{"compound": "TaZrCa₂O₆", "space_group": "Fm-3m, cubic", "method": "r²SCAN", "ΔH_f [eV atom⁻¹]": -3.20}
{"compound": "spinel Ga₂CdO₄", "system": "external pressure of 4 GPa", "method": "LDA", "CBM effective mass [m0]": 0.20}
{"compound": "Zr6PdSe2", "space_group": "P-62m", "system": "at 10 GPa", "method": "HSE", "density of states within about 0.2 eV of the Fermi energy [states/eV per atom]": 0.364}
{"compound": "TiMnGaC", "space_group": "P-6m2", "method": "GGA-PBEsol", "lattice parameter a [Å]": 2.948, "c [Å]": 12.57, "crystallographic density D_x [g/cm3]": 6.476, "nearest-neighbor distance averaged over all atoms [Å]": 2.159}
{"compound": "CrW₃B₄", "space_group": "Imm2, orthorhombic", "system": "-1.5% [100] uniaxial strain", "method": "MS-B86bl", "density of states within about 0.2 eV of the Fermi energy [states/eV per atom]": 0.393}
{"compound": "pyrochlore Ru₂Y₂O₇", "system": "(001) plane strained biaxially by -3%", "experimental value": "unstrained Ru2Y2O7 (cubic pyrochlore, Fd-3m): ordered moment = 1.36 μB (for Ru, neutron powder diffraction)", "method": "r²SCAN", "near-E_F spin polarization [%]": -93.69, "largest local spin magnetic moment μ_spin [μB]": 1.590, "half-trace of the in-plane stress tensor (compression negative) [GPa]": -11.32}
{"compound": "Ni3Pd", "space_group": "Imm2", "method": "MACE-MPA-0 (machine-learned potential)", "ΔH_f [eV atom⁻¹]": 0.07}
{"compound": "Al₂NiAgCo₄", "space_group": "Cmmm, orthorhombic", "method": "GGA-PBEsol", "ΔH_f [eV atom⁻¹]": -0.08}
{"compound": "C₁₆H₆S₆", "space_group": "C2/c, monoclinic", "system": "external pressure of 6 GPa", "method": "r2SCAN+D3(BJ)", "calculated minimum direct energy gap [eV]": 1.517}
{"compound": "wolframite-type WMgO₄", "space_group": "P2/c, monoclinic", "system": "+1.5% [100] uniaxial strain", "method": "PET-OMAD-S+D3(BJ) (machine-learned potential)", "strain-induced change in total energy [meV/atom]": 1.153, "uniaxial tensile stress (negative in compression) [GPa]": 2.303}
{"compound": "TlBa₂P₂", "space_group": "Cmc2₁, orthorhombic", "method": "GGA-PBEsol", "ΔH_f [eV atom⁻¹]": -0.76}
{"compound": "NbTaAsN", "space_group": "Cm, monoclinic", "method": "r²SCAN", "⟨d⟩ from the N site to its 6 NNs [Å]": 2.300}
{"compound": "C₁₀H₁₀O₄Te₂", "space_group": "P-1, triclinic", "system": "external pressure of 0.5 GPa", "method": "evGW0@r2SCAN", "calculated bandgap energy [eV]": 4.80}
{"compound": "Sn₆GeSi₅", "space_group": "P3m1, trigonal", "system": "(11-20) plane strained biaxially by -0.75%", "method": "r²SCAN", "strain along the (11-20) plane normal [%]": 0.521}
{"compound": "La3AsOS2", "space_group": "C2/m", "method": "MACE-MPA-0 (machine-learned potential)", "mean atomic volume [Å³/atom]": 25.5}
{"compound": "GeSnSTe", "space_group": "R3m", "method": "SevenNet-l3i5 (machine-learned potential)", "lowest optical phonon frequency at Γ (imaginary shown as negative) [cm-1]": 35.04}
{"compound": "Zr₂K₂O₅", "space_group": "C2/m, monoclinic", "method": "r²SCAN", "⟨d⟩ from the Zr site to its 5 NNs [Å]": 2.057}
{"compound": "ZnCu₂Ca₂", "space_group": "Immm, orthorhombic", "method": "GGA-PBEsol", "density of states within about 0.2 eV of the Fermi energy [states/eV per atom]": 0.635, "Voigt–Reuss–Hill shear modulus [GPa]": 19.29, "Young's modulus (Voigt–Reuss–Hill average) [GPa]": 51.53, "ν_H": 0.336, "longitudinal sound speed in the polycrystalline material [km/s]": 4.157, "aggregate shear-wave velocity V_S [km/s]": 2.067}
{"compound": "ScAg3As2O8", "space_group": "C2/m", "system": "+1.6% biaxial strain in the (100) plane", "method": "v2-sregTM", "calculated minimum direct energy gap [eV]": 1.361}
{"compound": "CeCuHf2N4", "space_group": "Cmcm", "method": "GGA-PBEsol", "crystallographic density D_x [g/cm3]": 10.69, "nearest-neighbor distance averaged over all atoms [Å]": 2.076, "lattice parameter a [Å]": 3.239, "lattice constant b [Å]": 10.75, "c [Å]": 11.00, "⟨d⟩ from the Ce site to its 2 NNs [Å]": 2.354}
{"compound": "SnIn₂F₆", "space_group": "Fm-3m, cubic", "method": "PET-MAD-S 1.6 (machine-learned potential)", "Voigt–Reuss–Hill shear modulus [GPa]": 7.84, "Young's modulus (Voigt–Reuss–Hill average) [GPa]": 21.31, "elastic stiffness constant C11 [GPa]": 36.20, "elastic stiffness constant C12 [GPa]": 19.83, "elastic stiffness constant C44 [GPa]": 7.62, "ν_H": 0.359}
{"compound": "TiRu₄W₃", "space_group": "I4/mmm, tetragonal", "method": "GGA-PBEsol", "elastic stiffness constant C33 [GPa]": 403.8, "elastic stiffness constant C44 [GPa]": 105.3, "ν_H": 0.358, "longitudinal sound speed in the polycrystalline material [km/s]": 5.426, "aggregate shear-wave velocity V_S [km/s]": 2.549, "Debye temperature Θ_D from the average sound velocity [K]": 349.9}
{"compound": "SnTi₂Cd₂O₈", "space_group": "C2/m, monoclinic", "method": "LC-ωPBE", "remark": "without LO-TO splitting", "ω_max(Γ) [cm-1]": 721}
{"compound": "W2ReSSe5", "space_group": "Cm", "method": "vdW-DF", "density of states within about 0.2 eV of the Fermi energy [states/eV per atom]": 0.458}